Computed values

Within r2SCAN, SnSiGe (space group Cm) (+0.8% biaxial strain in the (100) plane) is found to have a theoretical smallest direct gap of 0.435 eV. Within r²SCAN+D3(BJ), SnCdO₃ (space group R32) is found to have a theoretical smallest direct gap of 1.178 eV. In experiments on SnCdO3 (Pnma), the band gap is 3.0 eV (powder). Pt₃PbCaO₈ (space group R3m) (uniaxial strain ε = +3% along [112̄0]) was studied in HSE06@PBE, where its theoretical smallest direct gap equals 1.772 eV. ordered W₀.₅Mo₀.₅O₃ (space group P4mm) (biaxial ε∥ = -0.75%, (001) plane) was studied in PBE, where its theoretical smallest direct gap equals 0.180 eV. SnTi₂Pb₃O₉ (space group P4mm) was studied in PBEsol, where its theoretical smallest direct gap equals 2.081 eV. Within HSEsol, ordered CdS₀.₅Se₀.₅ (space group P4/mmm) is found to have a theoretical smallest direct gap of 1.441 eV. WNa₂Se₄ (space group P6̄2m) was studied in HSE06 (remark: doubtful: the step to a band edge, which was taken from another method's bands, may not hold here), where its theoretical smallest direct gap equals 0.627 eV. Within rev-vdW-DF2, In3Al2B3N8 (space group Pmm2) (remark: doubtful: the gap is so narrow that the bands may be crossed or inverted) is found to have a theoretical smallest direct gap of 0.108 eV. Within PBEsol, double perovskite AlLiNa₂H₆ (uniaxial strain ε = -1% along [110]) is found to have a theoretical smallest direct gap of 2.620 eV. Within PBE+D2, GeMoN₂F₄ (space group Amm2) is found to have a theoretical smallest direct gap of 2.699 eV. Al₃InB₄N₈ (space group Pmm2) was studied in r²SCAN+D3(BJ), where its theoretical smallest direct gap equals 0.788 eV. AlPO4 (space group P-421m) was studied in HSE06@PBE, where its theoretical smallest direct gap equals 5.795 eV.